[DFT-PBEsol] Hg2Zn2STe3 [No. 6]: cell parameter a = 7.471 Å, cell parameter along the b axis = 4.319 Å, lattice parameter c = 7.562 Å, ρ = 6.816 g cm⁻³, average nearest-neighbour interatomic distance = 2.570 Å, angle β between the conventional lattice vectors a and c = 109.1 deg
[DFT-PBEsol] TiVGe2Si2 [F222]: cell parameter a = 4.778 Å, cell parameter along the b axis = 8.248 Å, lattice parameter c = 8.542 Å, ρ = 5.924 g cm⁻³, average nearest-neighbour interatomic distance = 2.537 Å, smallest first-neighbour distance of silicon = 2.533 Å
[DFT-PBEsol] bcc cobalt: cell parameter a = 2.767 Å, ρ = 9.243 g cm⁻³, average nearest-neighbour interatomic distance = 2.396 Å, minimum nearest-neighbour distance for Co = 2.396 Å; vs measured: a = 2.827 Å (bcc); Co (hcp, P63/mmc): density 8.71 g/cm³ (298 K)
[DFT-PBEsol] Ru4CoNiAl6 [Cmmm]: cell parameter a = 4.115 Å, cell parameter along the b axis = 12.36 Å, lattice parameter c = 5.987 Å, ρ = 7.461 g cm⁻³, average nearest-neighbour interatomic distance = 2.518 Å, smallest first-neighbour distance of nickel = 2.546 Å
[DFT-PBEsol] B5P3As2 [No. 160]: cell parameter a = 3.270 Å, lattice parameter c = 40.06 Å, ρ = 3.985 g cm⁻³, average nearest-neighbour interatomic distance = 1.973 Å, smallest first-neighbour distance of phosphorus = 1.944 Å, maximum distance from P to its first-shell neighbors = 1.993 Å
[PBE+U] V2InO5 [No. 59]: cell parameter a = 3.371 Å, cell parameter along the b axis = 12.06 Å, lattice parameter c = 5.062 Å
[rev-vdW-DF2] AlB3N2P2 [P3m1]: cell parameter a = 3.060 Å, lattice parameter c = 13.41 Å, ρ = 2.280 g cm⁻³, average nearest-neighbour interatomic distance = 1.767 Å
[DFT-PBE] Hf7ZrC8 [C2/m], at 5 GPa: cell parameter a = 10.36 Å, cell parameter along the b axis = 4.633 Å, lattice parameter c = 9.267 Å, ρ = 12.00 g cm⁻³, average nearest-neighbour interatomic distance = 2.313 Å, smallest first-neighbour distance of zirconium = 2.316 Å
[PBE+D3(BJ)] InGa3Se4 [Cm], +2.25% uniaxial strain along [100]: cell parameter a = 16.63 Å, cell parameter along the b axis = 3.829 Å, lattice parameter c = 6.646 Å, ρ = 5.077 g cm⁻³, average nearest-neighbour interatomic distance = 2.499 Å, smallest first-neighbour distance of indium = 2.594 Å
[DFT-PBEsol] MgZnO2 [No. 8], biaxial ε∥ = +0.5%, (010) plane: cell parameter a = 11.82 Å, cell parameter along the b axis = 3.251 Å, lattice parameter c = 7.659 Å, ρ = 4.241 g cm⁻³, average nearest-neighbour interatomic distance = 1.972 Å, smallest first-neighbour distance of zinc = 1.970 Å
[DFT-PBEsol] PbHf3Se8 [No. 65], +0.75% uniaxial deformation along [010]: cell parameter a = 8.998 Å, cell parameter along the b axis = 9.157 Å, lattice parameter c = 7.828 Å, ρ = 7.076 g cm⁻³, average nearest-neighbour interatomic distance = 2.619 Å, smallest first-neighbour distance of hafnium = 2.566 Å
[DFT-PBEsol] TaNbCo4 [No. 216]: cell parameter a = 6.638 Å, ρ = 11.57 g cm⁻³, average nearest-neighbour interatomic distance = 2.479 Å
[DFT-r2SCAN] Li2SiO3 [Cmc21], -1.2% biaxial strain in the (001) plane: cell parameter a = 9.247 Å, cell parameter along the b axis = 5.294 Å, lattice parameter c = 4.690 Å, ρ = 2.603 g cm⁻³, average nearest-neighbour interatomic distance = 1.711 Å, smallest first-neighbour distance of oxygen = 1.593 Å; vs measured: Li2SiO3 (Cmc21): a = 9.36, b = 5.395, c = 4.675 Å (diffraction, on the paper's own axes); unstrained Li2SiO3 (Cmc21): density 2.52 g/cm³ (298 K)
[DFT-PBE] Au (gold) [No. 12]: cell parameter a = 4.585 Å, cell parameter along the b axis = 3.409 Å, lattice parameter c = 2.919 Å, ρ = 18.05 g cm⁻³, average nearest-neighbour interatomic distance = 2.857 Å, angle β between the conventional lattice vectors a and c = 127.4 deg; vs measured: Au (fcc, Fm-3m): density 19.28 g/cm³
[DFT-PBE] In2Ga3Sb5 [No. 160], biaxial ε∥ = +2%, (0001) plane: cell parameter a = 4.608 Å, lattice parameter c = 54.79 Å, ρ = 5.180 g cm⁻³, average nearest-neighbour interatomic distance = 2.744 Å, smallest first-neighbour distance of gallium = 2.695 Å, maximum distance from Ga to its first-shell neighbors = 2.783 Å
[DFT-r2SCAN] InS (indium monosulfide) [No. 58], starting from orthorhombic Pnnm (remark: doubtful): cell parameter a = 4.715 Å; vs measured: a = 4.451, b = 10.65, c = 3.946 Å (orthorhombic, single crystal, 275 K, single-crystal X-ray diffraction, on the paper's own axes)
[DFT-PBEsol] FeCo2NiB4 [No. 6]: cell parameter a = 3.906 Å, cell parameter along the b axis = 3.049 Å, lattice parameter c = 5.107 Å, ρ = 7.525 g cm⁻³, average nearest-neighbour interatomic distance = 1.949 Å, angle β between the conventional lattice vectors a and c = 90.96 deg
[DFT-PBEsol] ZrTiSi2 [P21/m], -4.5% biaxial strain in the (100) plane: cell parameter a = 5.274 Å, cell parameter along the b axis = 3.531 Å, lattice parameter c = 6.432 Å, ρ = 5.416 g cm⁻³, average nearest-neighbour interatomic distance = 2.465 Å, smallest first-neighbour distance of silicon = 2.361 Å
[DFT-PBE] wurtzite indium antimonide: cell parameter a = 4.681 Å, lattice parameter c = 7.703 Å, ρ = 5.375 g cm⁻³, average nearest-neighbour interatomic distance = 2.871 Å, smallest first-neighbour distance of antimony = 2.871 Å, maximum distance from Sb to its first-shell neighbors = 2.881 Å; vs measured: InSb (F-43m): density 5.78 g/cm³ (300 K); InSb (P63mc): a = 4.571, c = 7.522 Å (nanostructure, X-ray diffraction)
[DFT-PBEsol] cubic perovskite GeTiO3: cell parameter a = 3.842 Å, ρ = 4.935 g cm⁻³, average nearest-neighbour interatomic distance = 2.080 Å
[DFT-PBE] La2NiZnS6 [No. 148], biaxial ε∥ = +2%, (0001) plane: cell parameter a = 7.057 Å, lattice parameter c = 14.15 Å, ρ = 4.852 g cm⁻³, average nearest-neighbour interatomic distance = 2.474 Å, smallest first-neighbour distance of nickel = 2.343 Å, maximum distance from Ni to its first-shell neighbors = 2.343 Å
[PBE+D3(BJ)] Sb4SeTe5 [No. 8], at 2 gigapascals: cell parameter a = 14.83 Å, cell parameter along the b axis = 4.159 Å, lattice parameter c = 9.277 Å, ρ = 7.006 g cm⁻³, average nearest-neighbour interatomic distance = 2.851 Å, smallest first-neighbour distance of antimony = 2.685 Å
[DFT-PBE] LaLuAl2O6 [No. 51], biaxial ε∥ = -1.2%, (010) plane: cell parameter a = 7.431 Å, cell parameter along the b axis = 5.348 Å, lattice parameter c = 5.267 Å, ρ = 7.359 g cm⁻³, average nearest-neighbour interatomic distance = 1.974 Å, smallest first-neighbour distance of lutetium = 2.218 Å
[DFT-PBEsol] Tl3Al3P3SbAs2 [No. 157]: cell parameter a = 7.230 Å, lattice parameter c = 6.837 Å, ρ = 5.680 g cm⁻³, average nearest-neighbour interatomic distance = 2.468 Å, smallest first-neighbour distance of phosphorus = 2.373 Å, maximum distance from P to its first-shell neighbors = 2.583 Å